According to r²SCAN, ordered Cd0.5Hg0.5Te (Pmc21) (uniaxially strained by +2.4% along [100]) has a mean atomic volume of 36 Å^3/atom.
According to PBEsol, ordered Ge0.5Si2.5N4 (R-3m) (pressurized to 12 GPa) has a change in cell volume of -3.648 %.
According to revPBE, rock-salt NaCl (Fm-3m) has a mean atomic volume of 24 Å^3/atom. In the lab, it shows a volume of 22.19 Å³/atom (diffraction).
At the PBE level, ordered Sn0.5Ge0.5O2 (Cmmm) (uniaxially strained by +0.8% along [100]) shows an energy difference ΔE with respect to the unstrained lattice of 0.583 meV atom⁻¹ and a uniaxial stress σ (positive in tension) of 2.437 GPa.
At the HSEsol level, HfAl2SrO6 (P4/mmm) shows a calculated minimum vertical band gap of 4.237 eV.
According to PBE, ordered Sn0.25Ge0.75C (R-3m) has a mean atomic volume of 14 Å^3/atom.
At the PBE level, ordered In0.6Ga0.4P (I-4m2) (uniaxially strained by +1.2% along [100]) shows a reciprocal of the direction-averaged inverse hole effective mass of 0.139 m_0, an energy difference ΔE with respect to the unstrained lattice of 0.991 meV atom⁻¹ and a uniaxial stress σ (positive in tension) of 1.139 GPa.
At the PBEsol level, TiO2-II (Pbcn) (+1.2% (010) biaxial strain) shows a mean atomic volume of 10 Å^3/atom. As measured, unstrained TiO2 (P42/mnm) has a volume of 10.39 Å³/atom (300 K, diffraction).
At the PBEsol level, fcc Co shows a mean atomic volume of 10 Å^3/atom. As measured, it has a volume of 11.13 Å³/atom (291 K, diffraction).
According to SevenNet-l3i5 (machine-learned potential), InLiTe2 (R-3m) has a lowest optical-branch frequency at the BZ center (negative for an imaginary mode) of 31.33 cm⁻¹.
According to rVV10, GeBi3SbTe7 (P3m1) (-2.25% biaxial strain in the (0001) plane, other dimensions held) has a reciprocal of the direction-averaged inverse hole effective mass of 0.061 m_0, an energy difference ΔE with respect to the unstrained lattice of 10.33 meV atom⁻¹ and a mean in-plane stress (negative in compression) of -2.253 GPa.
At the PBE level, Zr2Al3C4 (P63/mmc) (+2% uniaxial strain along [11-20]) shows a mean atomic volume of 12 Å^3/atom.
At the PBE level, MnVHf (Imma) shows a volumetric mass density of 10.35 g cm⁻³, an average distance from each atom to its closest neighbor of 2.649 angstrom, a unit cell dimension a of 5.035 angstrom, a b of 5.135 angstrom, a lattice parameter c of 7.056 angstrom and an average of the 16 shortest interatomic distances from the Hf site of 2.996 angstrom.
According to LDA, AgLiS (Cmcm) (-1% biaxial strain in the (010) plane) has an energy difference ΔE with respect to the unstrained lattice of 0.604 meV atom⁻¹ and a mean in-plane stress (negative in compression) of -0.468 GPa.
According to r²SCAN, ordered HfGe0.5Si1.5 (C2) has a volumetric mass density of 8.690 g cm⁻³, an average distance from each atom to its closest neighbor of 2.644 angstrom, a unit cell dimension a of 5.073 angstrom, a b of 8.676 angstrom, a lattice parameter c of 5.127 angstrom and an angle β between the conventional lattice vectors a and c of 119.5 degrees.
According to PBE+D3(BJ), ordered AlP0.4As0.6 (R3m) has a mean atomic volume of 22 Å^3/atom.
At the PET-OMAD-S (machine-learned potential) level, Mg3Sb (Pm-3m) shows a VRH shear modulus G of 9.87 GPa, a Young's modulus (Voigt–Reuss–Hill average) of 27.62 GPa, an elastic tensor component C11 of 55.94 GPa, an elastic tensor component C12 of 40.64 GPa, an elastic tensor component C44 of 11.71 GPa and a ν (Hill average) of 0.399.
According to PBEsol, YScAlN3 (I4mm) has a unit cell dimension a of 3.233 angstrom, a lattice parameter c of 13.38 angstrom, a volumetric mass density of 4.817 g cm⁻³ and an average distance from each atom to its closest neighbor of 2.061 angstrom.
According to LDA, a two-dimensional crystal of SnMo3S8 (remark: doubtful: it includes the strain energy of another functional's geometry) has a formation energy of -0.6 eV atom⁻¹.
At the rVV10 level, WZr3S2Se6 (P3m1) (on the lattice of WMo3S2Se6) shows an average distance from each atom to its closest neighbor of 2.596 angstrom and an average of the 6 shortest interatomic distances from the Zr site of 2.641 angstrom.
At the PBEsol level, Fe2AsCl (P-6m2) shows a formation energy of 0.0 eV atom⁻¹.
According to PBE+U, Eu6Pt13Ga4 (Im-3m) has a formation energy of -0.8 eV atom⁻¹.
At the LDA level, MnTiSr2O6 (P4/mmm) (in the Ca2TiMnO6 lattice) (remark: doubtful) shows a density of electronic states g(E) within roughly 0.2 eV on either side of the Fermi level of 0.113 states/eV per atom and a spin polarization P close to the Fermi level of 78.86 %.
According to PET-OMat-S (machine-learned potential), TiSi2 (Fm-3m) has a mean atomic volume of 17 Å^3/atom. Experimentally, TiSi2 (Fddd) has a volume of 14.14 Å³/atom (diffraction).